Computed values

Compound  Space group  Case  Functional  Remark  Computed band gap [eV]  experiment
La10Ag8ZnCu  I4/mmm, no. 139  -  HISS  -  0.0  -
Sb2STe2  Cm, no. 8  at 1.5 gigapascals  DFT (LDA)  -  0.0  -
Ag2CuAl  P4/mmm  on the lattice of Ni2CuAl  DFT-HSE06  -  0.0  -
Al3GaO4  C2, no. 5  -1% equibiaxial strain in (001)  DFT-r2SCAN  -  2.5  -
Ag3AsO4  R3c, no. 161  [11-20] axis strained uniaxially by +0.5%  SCAN  -  0.3  unstrained Ag3AsO4 (P-43n): band gap 1.6 eV (powder)
Rb2CsNbO4  Ama2, no. 40  -  revPBE0  -  5.6  -
Cs2Ba2PAs  P4mm, no. 99  -  B1WC  -  1.7  -
Sn2HgS3  I4/mmm, no. 139  -  DFT-HSE06  -  0.0  -
Ni3AlZn2Ga  C2/m, no. 12  -2.4% equibiaxial strain in (010)  DFT-PBEsol  -  0.0  -
Pb3GeSe4  R-3m  -  HISS  -  0.2  -
InSb3S2Te4  Pm, no. 6  +2% biaxial strain in (001), no Poisson relaxation  r²SCAN50  -  2.2  -
CsKSeF6  P312, no. 149  -  MS2  -  4.7  -
C4MnNO5  C2/c, no. 15  -  HSE06+D3(BJ)  -  3.5  -
AlCo  Pnma  -  HISS  -  0.0  AlCo (Pm-3m): band gap 0 eV (metallic, no gap)
Hg3Sn3S2Te4  P4mm, no. 99  -  DFT (LDA)  -  0.0  -
Sc3Mn2Pd  P4/mmm, no. 123  keeping the Ti3Mn2Pd lattice  OFR2  -  0.0  -
V3AlN  Cmcm, no. 63  keeping the V3GaN lattice  DFT (LDA)  -  0.0  -
Mg4Sn3S7  Imm2, no. 44  at 0.5 gigapascals  DFT-HSE06  -  0.6  -
CoNi3Sn2  P-3m1  -  DFT-HSE06  -  0.0  -
TiHgS2  R-3m, no. 166  -  vdW-DF-cx  doubtful: it relaxed to a cell whose proportions differ from the given one's by over 8%  0.0  -
ZnIn3AsSe4  P1, no. 1  P1 chemical order, 44% hetero-pairs  DFT-HSE06  -  1.7  -
V6SnSi  Pm-3, no. 200  -  MS-PBEl  -  0.0  -
TiSnTaS6  R3, no. 146  -0.8% equibiaxial strain in (0001)  TASK  -  0.0  -
La4As2SbBi  P2/m  +2.4% uniaxial strain along [100]  DFT-HSE06  -  0.0  -
Zn2GeO4  I-42d, no. 122  -  SG4  -  1.9  Zn2GeO4 (R-3): band gap 4.68 eV
Ge2H6O2S  Cmcm, no. 63  -  r²SCAN+D3(BJ)  -  3.4  -
CdHg3MgSe5  C222, no. 21  -  DFT (LDA)  -  0.0  -
GaSbO4  P2/c, no. 13  -  DFT-HSE06  -  3.2  -
La3Y3PSb5  P1  -  v2-sregTM  -  0.0  -
Y4CoIrPd  P2/m  -  DFT-r2SCAN  -  0.0  -
In2AsSb  Aem2, no. 39  -  DFT-HSE06  -  0.2  InAs0.50Sb0.50 (alloy, zinc blende, F-43m): band gap 0.11 eV (film, 5 K, magneto-infrared transmission)
Zr4FeAl2O  P-3m1, no. 164  keeping the Ti4FeAl2O lattice  DFT-PBEsol  -  0.0  -